w-BN
functional: DFT (PBEsol)
computed band gap: 4.95 eV
measured: BN (phase not stated): band gap 6.0 eV (indirect)

Al1 As3 Ga2 [I-4m2], +2.25% axial strain in the [100] direction
functional: r2SCAN meta-GGA
hole mass (harmonic mean over directions): 0.163 m_e
energy relative to the unstrained cell: 4.259 meV/atom
uniaxial stress, positive in tension: 2.591 GPa

wurtzite AlN [P63mc], at 1.5 GPa
functional: mBJ
hole mass (harmonic mean over directions): 0.752 m_e

Ag1 Al1 Cu1 Ti1 [P4mm]
functional: MACE-MPA-0 (machine-learned potential)
volume: 15.3 Å³/atom

K2Sb2Al2O7 [P-3m1]
functional: DFT (PBEsol)
lattice constant a: 5.656 Å
lattice constant c: 8.070 Å
density: 3.622 g/cm³
mean distance to the nearest neighbour: 1.962 Å
measured: a = 5.633, c = 8.045 Å (293 K, diffraction)

B6 Hf2 V1 [R-3m]
functional: PET-OMAD-S (machine-learned potential)
shear modulus (Hill average): 211.6 GPa
Young's modulus (Hill average): 490.6 GPa
highest zone-centre vibration of the computed cell: 843.0 cm⁻¹
energy of mixing from HfB2 and VB2 in the P6/mmm structure: 48.71 meV/atom
Poisson's ratio (Hill average): 0.159
longitudinal speed of sound in a polycrystal: 7.384 km/s

Mo2 Nb1 Ta1 [Fm-3m]
functional: DFT-LDA
density of states within about 0.2 eV of the Fermi level: 0.569 states/eV per atom
mean Fermi velocity: 8.312 10⁵ m/s

Ta2B [P-3m1], on the lattice of Ta2C
functional: DFT (PBEsol)
density of states within about 0.2 eV of the Fermi level: 0.622 states/eV per atom
mean Fermi velocity: 4.353 10⁵ m/s
Drude plasma energy (mean over directions): 5.163 eV
Drude plasma energy (in the basal plane): 5.584 eV
Drude plasma energy (along c): 4.198 eV
resistivity times mean free path, ρλ (mean over directions): 8.866 10⁻¹⁶ Ω m²

La1 O3 Sc1 [P-6m2]
functional: DFT (PBEsol)
lowest optical phonon at the zone centre (negative if imaginary): 110.1 cm⁻¹
mean electronic relative permittivity: 4.006
mean lattice thermal conductivity at 300 K: 9.947 W/(m K)
lattice thermal conductivity across the c axis at 300 K: 8.935 W/(m K)
lattice thermal conductivity along the c axis at 300 K: 11.97 W/(m K)
mean lattice thermal conductivity at 300 K with a single isotope of each element: 9.950 W/(m K)

Ba1 Si1 [Cmcm]
functional: DFT (PBEsol)
density: 4.573 g/cm³
mean distance to the nearest neighbour: 2.907 Å
lattice constant a: 4.937 Å
lattice constant b: 11.94 Å
lattice constant c: 4.074 Å
mean distance from the Ba site to its 15 nearest neighbours: 3.759 Å
measured: density 4.433 g/cm³ (X-ray), a = 5.028, b = 11.929, c = 4.131 Å (diffraction, on the paper's own axes)

NbCu [P63/mmc]
functional: PET-OMAD-S (machine-learned potential)
remark: without LO-TO splitting
top optical phonon: 299 cm-1

MgZnO2 [R-3m]
functional: DFT-LDA
volume: 9.2 Å³/atom